Simulation summary

Task: estimate the DFT-PBEsol result for Zr4InSiN2 in P-6m2.
Answer: density of states within about 0.2 eV of the Fermi level 0.407 states/eV per atom

Q: What does hybrid DFT (HSE06) give for intermetallic CoNiAl<sub>2</sub> in P4/mmm (in the CoNiZn<sub>2</sub> lattice)?
A: The density of states within about 0.2 eV of the Fermi level is 0.231 states/eV per atom and the mean Fermi velocity is 7.794 10⁵ m/s.

Q: What does DFT (r2SCAN) give for rocksalt tantalum carbide in Fm-3m?
A: The density of states within about 0.2 eV of the Fermi level is 0.300 states/eV per atom, the mean Fermi velocity is 9.977 10⁵ m/s, the Drude plasma energy (mean over directions) is 8.450 eV and the resistivity times mean free path, ρλ (mean over directions) is 6.989 10⁻¹⁶ Ω m².
In the lab, it shows a plasma energy of 7.9 eV (fit to optical phase data).

Q: What does DFT-PBEsol give for Pb2Si in P3m1?
A: The density of states within about 0.2 eV of the Fermi level is 0.214 states/eV per atom, the shear modulus (Hill average) is 14.90 GPa, the Young's modulus (Hill average) is 39.73 GPa, the elastic constant C11 is 59.69 GPa, the elastic constant C12 is 27.57 GPa and the elastic constant C13 is 28.80 GPa.

Q: What does DFT (r2SCAN) give for Sr<sub>2</sub>MnO<sub>2</sub>F<sub>2</sub> in I4/mmm (remark: not the ground state)?
A: The density of states within about 0.2 eV of the Fermi level is 0.268 states/eV per atom and the spin polarisation near the Fermi level is -82.42 %.

Q: What does DFT-PBEsol give for Ti2NiH2 in I4/mmm?
A: The density of states within about 0.2 eV of the Fermi level is 0.896 states/eV per atom.

Task: estimate the r²SCAN+rVV10 result for intermetallic Ag<sub>2</sub>Zr<sub>2</sub>Zn in I4/mmm.
Answer: density of states within about 0.2 eV of the Fermi level 0.856 states/eV per atom

Q: What does DFT (r2SCAN) give for SnSiGe<sub>2</sub> in Fmm2 (+4.5% biaxial strain in (010), no Poisson relaxation)?
A: The density of states within about 0.2 eV of the Fermi level is 0.051 states/eV per atom, the energy relative to the unstrained cell is 43.20 meV/atom and the mean in-plane stress, positive in tension is 5.356 GPa.

Q: What does MS-B86bl give for the titanium copper silicide TiCuSi<sub>2</sub> in P4/nmm?
A: The density of states within about 0.2 eV of the Fermi level is 0.478 states/eV per atom.

Q: What does WC give for NiCu2 in P-3m1 (+1.5% uniaxial strain along [11-20])?
A: The density of states within about 0.2 eV of the Fermi level is 0.600 states/eV per atom and the mean Fermi velocity is 4.719 10⁵ m/s.

Task: estimate the r²SCAN+SOC result for intermetallic Sr<sub>2</sub>PdZn in R3m.
Answer: density of states within about 0.2 eV of the Fermi level 0.574 states/eV per atom and mean Fermi velocity 5.345 10⁵ m/s

Q: What does hybrid DFT (HSE06) give for the gold antimonide AuSb in Fm-3m?
A: The density of states within about 0.2 eV of the Fermi level is 0.417 states/eV per atom and the mean Fermi velocity is 14.40 10⁵ m/s.